Simulation summary

[DFT-r2SCAN] TaWO4 in I41md: calculated density = 10.38 g/cm^3, formation energy ΔEcp relative to the most competing phases = 154 meV/atom, crystal binding energy relative to isolated atoms = 6.99 eV atom⁻¹, DOS at EF = 0.27 per eV per atom
[DFT-r2SCAN] Ti₂RuO (titanium ruthenium oxide) in No. 11: largest atom-resolved magnetic moment = 0.31 μ_B, saturation magnetization = 0.00 T, abs(P(EF)) = 0.00 %
[optB86b-vdW] CO2-III in Cmce: formation enthalpy = -1.4 eV atom⁻¹
[DFT-r2SCAN] AuInHfF₆ (gold indium hafnium fluoride) in No. 2: calculated density = 7.87 g/cm^3, formation energy ΔEcp relative to the most competing phases = 50 meV/atom, crystal binding energy relative to isolated atoms = 5.01 eV atom⁻¹, DOS at EF = 0.04 per eV per atom
[r²SCAN+rVV10] Ir₂VO₇ (iridium vanadium oxide) in No. 14: formation enthalpy = -1.4 eV atom⁻¹
[r²SCAN+rVV10] Rb3SbTe4 in R3c, no spin: formation enthalpy = -0.8 eV atom⁻¹
[r²SCAN+U] InVO₃ (indium vanadium oxide) in No. 161: shear modulus of elasticity = 76 GPa, Young modulus = 200 GPa
[DFT-r2SCAN] Chevrel phase InMo6Se8 in R-3: formation enthalpy = -0.6 eV atom⁻¹
[DFT-r2SCAN] HfZn3 in P-3m1: calculated bandgap = 0.0 eV
[diffusion Monte Carlo on cohesion (with LDA's fixed nodes)] LiAlB₄C₄ in No. 64: DMC atomization energy per atom = 6.16 eV atom⁻¹
[DFT-HSE06] ZnCoO₂ (zinc cobalt oxide) in No. 122: average altermagnetic spin splitting (HSE06) = 0.009 eV
[r²SCAN+U] triclinic BiNiO₃: calculated bandgap = 0.9 eV [observed: band gap 1.1 eV (triclinic distorted perovskite, powder, soft X-ray emission and absorption)]
[DFT-r2SCAN] Co₃Ga₂Ge (cobalt gallium germanide) in No. 65: formation enthalpy = -0.1 eV atom⁻¹
[r²SCAN+U] La₂TbScO₆ (lanthanum terbium scandium oxide) in No. 14, no spin (remark: 4f levels left out): calculated bandgap = 4.4 eV
[DFT-HSE06] KBaSb (potassium barium antimonide) in No. 216: calculated Eg^dir = 1.95 eV
[DFT-r2SCAN] TiCoH3 in Cmcm: weight fraction released as H₂ in the first step = 0.92 %
[r²SCAN+U] Ti2ReO6 in P21/c: calculated Eg^dir = 0.90 eV
[r²SCAN+rVV10] WSb₂F in No. 2: calculated density = 8.19 g/cm^3, formation energy ΔEcp relative to the most competing phases = 102 meV/atom, crystal binding energy relative to isolated atoms = 4.46 eV atom⁻¹, DOS at EF = 0.18 per eV per atom
[DFT-PBEsol] Ti3V2N5 in P63/mmc: calculated density = 5.84 g/cm^3, formation energy ΔEcp relative to the most competing phases = 70 meV/atom, DOS at EF = 0.48 per eV per atom
[r²SCAN+rVV10] CuNb₂Br₂F₁₂ (010) surface in No. 2: surface energy σ = 0.2 J m⁻²
[r²SCAN+U] LiMgZnCoMn₂O₈ in No. 36: shear modulus of elasticity = 79 GPa, Young modulus = 205 GPa
[DFT-r2SCAN] CuMgAuO₂ (copper magnesium gold oxide) in No. 38: calculated bandgap = 0.0 eV
[r²SCAN+D4] LaTaN2S in P4mm, (102) surface: surface energy σ = 1.1 J m⁻²
[r²SCAN+rVV10] VCr₂CoAs₃ (vanadium chromium cobalt arsenide) in No. 12: formation enthalpy = -0.3 eV atom⁻¹
[DFT-r2SCAN] Ta₂RhZn intermetallic in No. 123: net spin moment = 0.0 μB/atom
[r²SCAN+rVV10] TlAgHg₂Te₄ (thallium silver mercury telluride) in No. 121, (001) face: surface energy σ = 0.2 J m⁻²
[DFT-r2SCAN] MgMn2Ga in I4/mmm: largest atom-resolved magnetic moment = 3.84 μ_B, saturation magnetization = 0.00 T, abs(P(EF)) = 0.00 %, energy gain of the FM state over the most stable alternative spin configuration = -12.8 meV per magnetic atom
[r²SCAN+rVV10] Rb₃NbTe₄ (rubidium niobium telluride) in No. 217, (110) face: surface energy σ = 0.3 J m⁻²
[r²SCAN+U] wurtzite MnO in No. 186: shear modulus of elasticity = 26 GPa, Young modulus = 72 GPa [observed: MnO (Fm-3m): Young's modulus 176 GPa (polycrystal, 298 K); MnO (cubic, Fm-3m): shear modulus 66 GPa (polycrystal, 293 K)]
[r²SCAN+rVV10] FeP₃N₆ in No. 96: formation enthalpy = -0.4 eV atom⁻¹
[DFT-r2SCAN] MgNiTi₄N₆ (magnesium nickel titanium nitride) in No. 11, (102̄) face: WF = 3.6 eV
[DFT-r2SCAN] Ba₅AuSb₃ (barium gold antimonide) in No. 193, (0001) face: surface energy σ = 0.5 J m⁻²